First-principles data

PBEsol gives Co3Zn2Ga (P-3m1) a V/N of 11 Å^3/atom. PBEsol predicts that the Ta-W compound Ta₃W₂ (No. 139) has a bulk modulus of 247 GPa. When Ta0.6W0.4 (alloy, Im-3m) is measured, the bulk modulus is 237.9 GPa (298 K, ultrasonic pulse superposition). MS-B86bl gives InB₅N₃P₃ (No. 8) a density of states N(E) averaged over approximately EF ± 0.4 eV of 0.075 states/eV per atom. LDA predicts that Cd₃S₂Te (No. 8) (atomic ordering with Imm2 symmetry) has a calculated energy gap of 0.4 eV. r²SCAN gives Ba2GdSbO6 (Fm-3m) (remark: doubtful) a reciprocal of the direction-averaged inverse hole effective mass of 1.658 m0. r²SCAN gives TlNiAlF6 (P312) (+3.6% biaxial strain in the (0001) plane) an effective mass of electrons of 5.58 m0. r²SCAN gives Mn₆S₃SeTe₂ (No. 8) (remark: doubtful: it includes the strain energy of another functional's geometry) a formation enthalpy of -0.8 eV/atom. PBEsol predicts that yttrium bismuth oxide (Y₂BiO₂) (No. 139) (uniaxial strain ε = +3.6% along [100]) has a V/N of 20 Å^3/atom.